We ran DFT-r2SCAN on GaVO4 [I41/amd] and found that its theoretical min. direct gap is 3.588 eV.

We ran DFT-r2SCAN on hexagonal TiTaAl [P6$_3$/mmc, no. 194] and found that its electronic density of states near the Fermi level (within about 0.2 eV) is 0.344 states/eV per atom, its polycrystalline shear modulus in the Voigt-Reuss-Hill approximation is 93.88 GPa, its Young's modulus (Voigt–Reuss–Hill average) is 234.6 GPa, its stiffness matrix element C11 is 294.9 GPa, its stiffness matrix element C12 is 101.2 GPa and its stiffness matrix element C13 is 71.12 GPa.

We ran HISS+SOC on La4PtSeS2 [P2/m] and found that its theoretical electronic band gap is 0.00 eV.

When tetragonal Cs$_2$PbHgCl$_6$ [P4/mmm, no. 123] (P4/mmm ordering, 67% unlike pairs) is calculated with PET-OMat-S (machine-learned potential), the ΔE vs. Fm$\bar{3}$m order is 3.108 meV/atom.

When a two-dimensional crystal of plutonium tribromide is calculated with LDA+U+SOC, the ionization energy is 6.47 eV.

When orthorhombic Ge$_5$Si$_4$C [Imm2, no. 44] (at 2.5 GPa) is calculated with DFT-PBEsol, the electronic density of states near the Fermi level (within about 0.2 eV) is 0.088 states/eV per atom.

We ran rev-vdW-DF2 on monoclinic PbGe$_2$Br$_6$ [C2/m, no. 12] and found that its E$_f$ is -0.91 eV per atom.

We ran DFT-r2SCAN on Sn5SSe9 [P3m1] and found that its hole effective mass m$_h$* harmonically averaged over directions is 0.587 m_0.

We ran vdW-DF3-opt1 on Ti2Nb3Cu5 [P4/mmm] and found that its E$_f$ is 0.01 eV per atom.

We ran PET-OMat-S (machine-learned potential) on Y4GaScN6 [C2/m] and found that its atomic volume is 13.6 Å3/atom.

When orthorhombic scandium digermanide [Cmcm, no. 63] (-1.6% biaxial strain parallel to (001)) is calculated with HISS, the theoretical electronic band gap is 0.00 eV. Experimentally, unstrained ScGe2 (Cmcm) has a band gap of 0 eV (a metal, no gap).

When cubic NbRhCoCu [F$\bar{4}$3m, no. 216] is calculated with DFT-HSE06, the electronic density of states near the Fermi level (within about 0.2 eV) is 0.179 states/eV per atom and the average Fermi velocity is 4.635 10⁵ m/s.

When AlGaN2 [P3m1] (+1.2% uniaxial strain along [0001]) is calculated with HSE06@PBE, the theoretical electronic band gap is 4.09 eV.

When monoclinic copper germanium sulfide [Cc, no. 9] (shear strain of +1.12% between the [001] and [010] directions) is calculated with DFT-PBEsol, the elastic strain energy is 0.265 meV/atom and the shear stress is 0.424 GPa.

When V3Mo5 [Im-3m] is calculated with DFT-r2SCAN, the theoretical electronic band gap is 0.00 eV.

When Pd3Sb [Pm-3m] is calculated with PET-OMat-S (machine-learned potential), the atomic volume is 16.7 Å3/atom.